First-principles data

Cd4S3Se (Pmm2)
functional: r²SCAN
remark: doubtful: two programs disagree under PBEsol
long-wavelength refractive index n_∞ averaged over polarisation directions: 2.400
experiment: CdSe0.25S0.75 (alloy, P63mc): refractive index = 2.32 (film, transmission)